r2SCAN gives C3 Mo1 Re1 Rh2 Ti2 (#160) a cell volume per atom of 11.6 Å³/atom.
optB86b-vdW predicts that F6 Na1 Nb1 (#148) has a cell volume per atom of 14.5 Å³/atom.
r2SCAN+rVV10 gives LiAgHgGeSe4 (I-4) a cell volume per atom of 25.1 Å³/atom.
r2SCAN predicts that F2 O9 Pb2 Ti4 (#12) has a cell volume per atom of 12.4 Å³/atom.
r2SCAN predicts that F1 H4 Li4 Rh1 (#87) has a cell volume per atom of 10.2 Å³/atom.
r2SCAN+U gives Li2 Ni1 O3 (#15) a cell volume per atom of 7.9 Å³/atom.
r2SCAN gives GdY7Si8O28 (P1) a cell volume per atom of 12.8 Å³/atom.
r2SCAN predicts that Al1 Co1 Ta1 (#74) has a cell volume per atom of 13.9 Å³/atom.
r2SCANh gives Ge2 Li12 S5 (#166) a cell volume per atom of 15.9 Å³/atom.
HSE06 gives Al1 Ge1 La1 N4 Sr1 (#82) a cell volume per atom of 14.1 Å³/atom.
vdW-DF3-opt2 gives P2 S39 Se40 Si39 (#1) a cell volume per atom of 24.5 Å³/atom.
r2SCAN predicts that Ce2 O6 Th1 (#71) has a cell volume per atom of 13.8 Å³/atom.
r2SCAN+rVV10 gives Gd3Al4Si2O4N7 (P4bm) a cell volume per atom of 12.4 Å³/atom.
r2SCAN+rVV10 gives Al4Ge3Sb4SiO24 (Cmm2) a cell volume per atom of 9.7 Å³/atom.
r2SCAN predicts that Al4 Cu1 Ge2 Na2 Pt1 (#129) has a cell volume per atom of 18.1 Å³/atom.
r2SCAN predicts that Ga1 Ge7 Nb8 Rh8 (#216) has a cell volume per atom of 17.5 Å³/atom.
r2SCAN predicts that B2 Ca1 Na3 Pt6 (#191) has a cell volume per atom of 17.4 Å³/atom.
r2SCAN gives Bi4 Hf4 Mn7 (#164) a cell volume per atom of 20.8 Å³/atom.
r2SCAN+rVV10 predicts that Ge2 Mo2 Nb1 Te5 (#121) has a cell volume per atom of 21.6 Å³/atom.
r2SCAN+rVV10 gives F6 Hg2 Sb1 (#2) a cell volume per atom of 16.8 Å³/atom.
r2SCAN predicts that Al4 Mg1 Mn1 Te8 (#81) has a cell volume per atom of 32.5 Å³/atom.
r2SCAN gives Co1 Ru1 Si2 (#4) a cell volume per atom of 12.0 Å³/atom.
r2SCAN+rVV10 predicts that Bi1 Ge1 Te3 (#162) has a cell volume per atom of 34.0 Å³/atom.
r2SCANh predicts that Ti15TeO32 (Pm) has a cell volume per atom of 11.6 Å³/atom.
HSE06 predicts that La1 Sc1 Se3 (#62) has a cell volume per atom of 25.8 Å³/atom.
r2SCAN+rVV10 gives In7 Na1 Sb7 (#156) a cell volume per atom of 34.0 Å³/atom.
r2SCAN predicts that Hf1 Pt5 Sc1 (#123) has a cell volume per atom of 17.6 Å³/atom.
r2SCAN+U predicts that Mo2 Na1 O12 P3 (#5) has a cell volume per atom of 13.4 Å³/atom. Experimentally, Mo2 Na1 O12 P3 (R-3c) has a volume of 13.14 Å³/atom (diffraction).
r2SCAN+rVV10 gives Bi7 Se11 (#156) a cell volume per atom of 29.0 Å³/atom.
r2SCAN gives N3 Nb2 V1 (#189) a cell volume per atom of 10.1 Å³/atom.
r2SCAN gives Lu3 N12 Sr1 Zr8 (#10) a cell volume per atom of 12.7 Å³/atom.
r2SCAN predicts that I6 In1 Sc1 (#146) has a cell volume per atom of 41.6 Å³/atom.